DFT results

## chalcopyrite zinc silicon arsenide, temperature: 300
Boltzmann equation in PBEsol results
average lattice thermal conductivity at 300 K from the Boltzmann transport equation (PBEsol): 19.28 W m⁻¹ K⁻¹
smallest eigenvalue of κ_lat (PBEsol, phonon BTE, T = 300 K): 17.52 W m⁻¹ K⁻¹
ratio of highest to lowest directional lattice thermal conductivity at 300 K from the Boltzmann transport equation with PBEsol: 1.15
mean frequency-normalised phonon broadening at 300 K from Boltzmann transport with the PBEsol functional: 0.52 %
fraction of lattice thermal conductivity due to wave-like tunneling at 300 K from the Boltzmann transport equation with PBEsol: 0.82 %
measured: thermal conductivity = 0.14 W/(cm K) (300 K)

## antiperovskite lithium oxybromide in Pm-3m, #221, temperature: 300
Boltzmann equation in PBEsol results
average lattice thermal conductivity at 300 K from the Boltzmann transport equation (PBEsol): 5.09 W m⁻¹ K⁻¹
smallest eigenvalue of κ_lat (PBEsol, phonon BTE, T = 300 K): 5.09 W m⁻¹ K⁻¹
ratio of highest to lowest directional lattice thermal conductivity at 300 K from the Boltzmann transport equation with PBEsol: 1.00
mean frequency-normalised phonon broadening at 300 K from Boltzmann transport with the PBEsol functional: 4.10 %
fraction of lattice thermal conductivity due to wave-like tunneling at 300 K from the Boltzmann transport equation with PBEsol: 7.00 %

## Sm2SiO4Se in Pbcm, #57, temperature: 300
Boltzmann equation in PBEsol results
average lattice thermal conductivity at 300 K from the Boltzmann transport equation (PBEsol): 2.54 W m⁻¹ K⁻¹
smallest eigenvalue of κ_lat (PBEsol, phonon BTE, T = 300 K): 2.05 W m⁻¹ K⁻¹
ratio of highest to lowest directional lattice thermal conductivity at 300 K from the Boltzmann transport equation with PBEsol: 1.60
mean frequency-normalised phonon broadening at 300 K from Boltzmann transport with the PBEsol functional: 1.76 %
fraction of lattice thermal conductivity due to wave-like tunneling at 300 K from the Boltzmann transport equation with PBEsol: 10.21 %

## Zn3BeO4 in I-42m, temperature: 300
Boltzmann equation in PBEsol results
average lattice thermal conductivity at 300 K from the Boltzmann transport equation (PBEsol): 21.96 W m⁻¹ K⁻¹
smallest eigenvalue of κ_lat (PBEsol, phonon BTE, T = 300 K): 20.48 W m⁻¹ K⁻¹
ratio of highest to lowest directional lattice thermal conductivity at 300 K from the Boltzmann transport equation with PBEsol: 1.11
mean frequency-normalised phonon broadening at 300 K from Boltzmann transport with the PBEsol functional: 0.92 %
fraction of lattice thermal conductivity due to wave-like tunneling at 300 K from the Boltzmann transport equation with PBEsol: 0.87 %

## chalcopyrite MgSnP2, temperature: 300
Boltzmann equation in PBEsol results
average lattice thermal conductivity at 300 K from the Boltzmann transport equation (PBEsol): 14.60 W m⁻¹ K⁻¹
smallest eigenvalue of κ_lat (PBEsol, phonon BTE, T = 300 K): 14.05 W m⁻¹ K⁻¹
ratio of highest to lowest directional lattice thermal conductivity at 300 K from the Boltzmann transport equation with PBEsol: 1.12
mean frequency-normalised phonon broadening at 300 K from Boltzmann transport with the PBEsol functional: 0.93 %
fraction of lattice thermal conductivity due to wave-like tunneling at 300 K from the Boltzmann transport equation with PBEsol: 0.91 %

## Zn4SeS3 in P-43m, temperature: 300
Boltzmann equation in PBEsol results
average lattice thermal conductivity at 300 K from the Boltzmann transport equation (PBEsol): 20.57 W m⁻¹ K⁻¹
smallest eigenvalue of κ_lat (PBEsol, phonon BTE, T = 300 K): 20.57 W m⁻¹ K⁻¹
ratio of highest to lowest directional lattice thermal conductivity at 300 K from the Boltzmann transport equation with PBEsol: 1.00
mean frequency-normalised phonon broadening at 300 K from Boltzmann transport with the PBEsol functional: 1.37 %
fraction of lattice thermal conductivity due to wave-like tunneling at 300 K from the Boltzmann transport equation with PBEsol: 1.07 %

## Ca3SnTe4 in P4/mmm, #123, temperature: 300
Boltzmann equation in PBEsol results
average lattice thermal conductivity at 300 K from the Boltzmann transport equation (PBEsol): 4.99 W m⁻¹ K⁻¹
smallest eigenvalue of κ_lat (PBEsol, phonon BTE, T = 300 K): 3.47 W m⁻¹ K⁻¹
ratio of highest to lowest directional lattice thermal conductivity at 300 K from the Boltzmann transport equation with PBEsol: 1.66
mean frequency-normalised phonon broadening at 300 K from Boltzmann transport with the PBEsol functional: 1.98 %
fraction of lattice thermal conductivity due to wave-like tunneling at 300 K from the Boltzmann transport equation with PBEsol: 2.60 %

## MgHgTe2 in I-42d, #122, temperature: 300
Boltzmann equation in PBEsol results
average lattice thermal conductivity at 300 K from the Boltzmann transport equation (PBEsol): 0.92 W m⁻¹ K⁻¹
smallest eigenvalue of κ_lat (PBEsol, phonon BTE, T = 300 K): 0.91 W m⁻¹ K⁻¹
ratio of highest to lowest directional lattice thermal conductivity at 300 K from the Boltzmann transport equation with PBEsol: 1.03
mean frequency-normalised phonon broadening at 300 K from Boltzmann transport with the PBEsol functional: 3.99 %
fraction of lattice thermal conductivity due to wave-like tunneling at 300 K from the Boltzmann transport equation with PBEsol: 8.66 %

## Ca2ZnSe2S in Cmc2_1, #36, temperature: 300
Boltzmann equation in PBEsol results
average lattice thermal conductivity at 300 K from the Boltzmann transport equation (PBEsol): 2.19 W m⁻¹ K⁻¹
smallest eigenvalue of κ_lat (PBEsol, phonon BTE, T = 300 K): 1.73 W m⁻¹ K⁻¹
ratio of highest to lowest directional lattice thermal conductivity at 300 K from the Boltzmann transport equation with PBEsol: 1.52
mean frequency-normalised phonon broadening at 300 K from Boltzmann transport with the PBEsol functional: 3.11 %
fraction of lattice thermal conductivity due to wave-like tunneling at 300 K from the Boltzmann transport equation with PBEsol: 10.03 %

## HgCdS2 in Pna2_1, #33, temperature: 300
Boltzmann equation in PBEsol results
average lattice thermal conductivity at 300 K from the Boltzmann transport equation (PBEsol): 1.39 W m⁻¹ K⁻¹
smallest eigenvalue of κ_lat (PBEsol, phonon BTE, T = 300 K): 1.33 W m⁻¹ K⁻¹
ratio of highest to lowest directional lattice thermal conductivity at 300 K from the Boltzmann transport equation with PBEsol: 1.08
mean frequency-normalised phonon broadening at 300 K from Boltzmann transport with the PBEsol functional: 2.88 %
fraction of lattice thermal conductivity due to wave-like tunneling at 300 K from the Boltzmann transport equation with PBEsol: 9.21 %

## Bi2Si3O9 in P6_3/m, #176, temperature: 300
Boltzmann equation in PBEsol results
average lattice thermal conductivity at 300 K from the Boltzmann transport equation (PBEsol): 2.33 W m⁻¹ K⁻¹
smallest eigenvalue of κ_lat (PBEsol, phonon BTE, T = 300 K): 2.25 W m⁻¹ K⁻¹
ratio of highest to lowest directional lattice thermal conductivity at 300 K from the Boltzmann transport equation with PBEsol: 1.05
mean frequency-normalised phonon broadening at 300 K from Boltzmann transport with the PBEsol functional: 2.51 %
fraction of lattice thermal conductivity due to wave-like tunneling at 300 K from the Boltzmann transport equation with PBEsol: 13.69 %

## chalcopyrite-type zinc germanium phosphide, temperature: 300
Boltzmann equation in PBEsol results
average lattice thermal conductivity at 300 K from the Boltzmann transport equation (PBEsol): 40.57 W m⁻¹ K⁻¹
smallest eigenvalue of κ_lat (PBEsol, phonon BTE, T = 300 K): 40.57 W m⁻¹ K⁻¹
ratio of highest to lowest directional lattice thermal conductivity at 300 K from the Boltzmann transport equation with PBEsol: 1.00
mean frequency-normalised phonon broadening at 300 K from Boltzmann transport with the PBEsol functional: 0.59 %
fraction of lattice thermal conductivity due to wave-like tunneling at 300 K from the Boltzmann transport equation with PBEsol: 0.55 %
measured: thermal conductivity = 0.35 W/(cm K) (chalcopyrite, single crystal)

## CdZnSi2P4 in I-4, #82, temperature: 300, grain: 20
Boltzmann equation in PBEsol results
average lattice thermal conductivity at 300 K from the Boltzmann transport equation (PBEsol): 14.98 W m⁻¹ K⁻¹
smallest eigenvalue of κ_lat (PBEsol, phonon BTE, T = 300 K): 13.89 W m⁻¹ K⁻¹
ratio of highest to lowest directional lattice thermal conductivity at 300 K from the Boltzmann transport equation with PBEsol: 1.12
mean frequency-normalised phonon broadening at 300 K from Boltzmann transport with the PBEsol functional: 0.81 %
fraction of lattice thermal conductivity due to wave-like tunneling at 300 K from the Boltzmann transport equation with PBEsol: 0.68 %
directionally averaged κL at 300 K for 20 nm grains from the PBEsol phonon BTE: 2.36 W m⁻¹ K⁻¹

## MgHg2Se2S in Cmc2_1, #36, temperature: 300
Boltzmann equation in PBEsol results
average lattice thermal conductivity at 300 K from the Boltzmann transport equation (PBEsol): 0.70 W m⁻¹ K⁻¹
smallest eigenvalue of κ_lat (PBEsol, phonon BTE, T = 300 K): 0.62 W m⁻¹ K⁻¹
ratio of highest to lowest directional lattice thermal conductivity at 300 K from the Boltzmann transport equation with PBEsol: 1.41
mean frequency-normalised phonon broadening at 300 K from Boltzmann transport with the PBEsol functional: 5.06 %
fraction of lattice thermal conductivity due to wave-like tunneling at 300 K from the Boltzmann transport equation with PBEsol: 13.99 %

## orthorhombic CaTiO3 in Pnma, temperature: 300
Boltzmann equation in PBEsol results
average lattice thermal conductivity at 300 K from the Boltzmann transport equation (PBEsol): 3.27 W m⁻¹ K⁻¹
smallest eigenvalue of κ_lat (PBEsol, phonon BTE, T = 300 K): 3.14 W m⁻¹ K⁻¹
ratio of highest to lowest directional lattice thermal conductivity at 300 K from the Boltzmann transport equation with PBEsol: 1.11
mean frequency-normalised phonon broadening at 300 K from Boltzmann transport with the PBEsol functional: 5.65 %
fraction of lattice thermal conductivity due to wave-like tunneling at 300 K from the Boltzmann transport equation with PBEsol: 38.30 %
measured: thermal conductivity = 4.06 W/(m K) (polycrystal, 95.2% dense, 320 K, less the electrons' part, laser flash)

## FeSb4 in C2/m, #12, temperature: 300
Boltzmann equation in PBEsol results
remark: without scattering by electrons; metallic, and in good metals electrons carry most of the heat; the lattice part leaves out scattering by electrons, so may be too high
average lattice thermal conductivity at 300 K from the Boltzmann transport equation (PBEsol): 9.47 W m⁻¹ K⁻¹
smallest eigenvalue of κ_lat (PBEsol, phonon BTE, T = 300 K): 8.28 W m⁻¹ K⁻¹
ratio of highest to lowest directional lattice thermal conductivity at 300 K from the Boltzmann transport equation with PBEsol: 1.35